Calculated properties

## BaZnO2(100) slab (Pna21), film thickness 6.3 Å
DFT-LDA results
remark: doubtful: it includes the strain energy of another functional's geometry
surface energy σ: 0.6 J m⁻²

## SrSn4(110) slab (Cmcm), film thickness 9.1 Å
r²SCAN results
mean distance to the closest neighbouring atom: 3.074 Å
height difference between the highest and lowest nuclei in the film: 7.688 Å
minimum interatomic distance: 2.879 Å

## Nb2Fe (I4/mmm)
r²SCAN results
DOS within ~0.2 eV of E_F: 0.670 states/eV per atom
Fermi velocity averaged over the Fermi surface: 4.175 10⁵ m/s
spin polarization around the Fermi energy: 28.23 %
largest on-site spin moment: 2.082 μB

## W4Mn(100) slab (I4/m), film thickness 3.4 Å
HISS results
DOS within ~0.2 eV of E_F: 0.624 states/eV per atom
spin polarization around the Fermi energy: -29.03 %
largest on-site spin moment: 4.267 μB

## Ti3VRu8Ni4 (I4/mmm)
GGA-PBEsol results
B_0: 262 GPa

## Hf5MoN6(10-10) slab (P-62m), film thickness 13.8 Å
r²SCAN results
DOS within ~0.2 eV of E_F: 0.400 states/eV per atom

## barite (BaSO4), (001) surface, film thickness 3.6 Å
HSE12 results
calculated lowest direct band-gap energy E_dir: 6.400 eV

## VW2GeSi5 (I4mm), neutral point defect Si_{Ge}, 36-atom cell, chemical potentials of the pure elements
HSE results
remark: doubtful: it includes the strain energy of another functional's geometry
formation enthalpy: -0.5 eV

## Hf2Fe7 (C2/m), neutral point defect V_{Hf}, supercell size: 36 atoms, chemical potential limit: Hf-rich
r²SCAN results
formation enthalpy: 4.5 eV

## VHfTaO6(100) slab (P42nm), film thickness 4.7 Å
r²SCAN results
surface energy σ: 1.3 J m⁻²

## AuSnBi (F-43m), (110) surface, 9.7 Å film
vdW-DF-C09 results
remark: doubtful: the k-mesh, or the interpolation on it, may be too coarse
electron work function: 4.2 eV

## In4Ga4SiP5Sb2 (Cm), dopants on nearby sites
GGA-PBEsol results
remark: doubtful
E(pair) − E(isolated defects): -0.415 eV

## ZrS2I2 (P-1), sheet, 3 layers
r2SCAN+D3(BJ)-ATM results
electron affinity: 4.6 eV

## Sc6Ge2PTe3(010) slab (C2/m), film thickness 5.9 Å
HSE results
DOS within ~0.2 eV of E_F: 0.453 states/eV per atom

## Hf2TiSe6 (P-31m), 2D sheet, number of layers: 2
rVV10 results
electron affinity: 5.4 eV

## Zr2MoSi2 (P4/mbm), C substituting for Si, 1 in 12
r²SCAN results
DOS within ~0.4 eV of E_F: 0.360 states/eV per atom

## WMo2VTe8 (P3m1), neutral point defect v_{Te} (site 6 of 8), cell size N_atoms = 36
r2SCAN+rVV10 results
average displacement of first-nearest-neighbor atoms away from the defect site: 0.483 Å
maximum host-atom displacement: 1.700 Å

## Sr3GeO (Pnma), (100) surface, 7.1 Å film
GGA-PBEsol results
surface energy σ: 0.6 J m⁻²

## InMnGaF6 (P312)
GGA-PBEsol results
Debye temperature from elastic wave velocities: 224.3 K

## Sn2GeSi (P-6m2)
WC results
DOS within ~0.4 eV of E_F: 0.068 states/eV per atom

## Mg2LaAu4Zn(11-20) slab (R-3m), film thickness 11.3 Å
HSE results
remark: doubtful: it includes the strain energy of another functional's geometry
surface energy σ: 0.9 J m⁻²

## Sn7GeSi6C2 (Pm)
GGA-PBEsol results
ΔE_f: 0.4 eV per atom

## stannite Cu2ZnSnSe4
DFT-LDA results
calculated E_gap (HOMO-LUMO): 0.000 eV

## SrPt2Ge(10-10) slab (P63/mmc), film thickness 7.5 Å
r2SCAN+SOC results
remark: doubtful: it includes the strain energy of another functional's geometry
surface energy σ: 1.3 J m⁻²

## ordered GeSe0.5Te0.5(11-20) slab (R3m), film thickness 6.1 Å
GGA-PBEsol results
surface energy σ: 0.5 J m⁻²

## ZrPd5Ag2 (I4/mmm), neutral point defect H_{i}, cell size N_atoms = 32
r²SCAN results
DOS within ~0.4 eV of E_F: 0.331 states/eV per atom

## CdS (P42/mnm)
r²SCAN results
remark: doubtful
volume per atom: 27 Å3/atom
measured: CdS (F-43m): volume 24.81 Å³/atom (diffraction)

## WTiC2 (P31m), point defect Mn_{Ti} (3-fold site), 1/9 substitution
DFT-LDA results
DOS within ~0.4 eV of E_F: 0.468 states/eV per atom

## KTl, (11-20)-cut slab, ≈11 Å thick, Tl → Hg substitution at the outermost Tl sites
GGA-PBEsol results
remark: doubtful: the cells may differ in a second way, such as a distortion that only some of them made, so their differences needn't come from the stated change
DOS within ~0.2 eV of E_F: 0.814 states/eV per atom

## Ga3Bi (P63/mmc), (0001) surface, 11.5 Å film
r2SCAN-L results
remark: doubtful
DOS within ~0.2 eV of E_F: 0.453 states/eV per atom

## Ac2SiBr2 (P-3m1), 2D sheet, 1 monolayer
r2SCAN+D3(BJ)-ATM results
ΔE_f: -1.7 eV per atom

## YFBr2, neutral point defect V_{F} in a sheet, 36-atom cell, chemical potentials of the pure elements
AM05 results
remark: doubtful: it includes the strain energy of another functional's geometry
formation enthalpy: 6.8 eV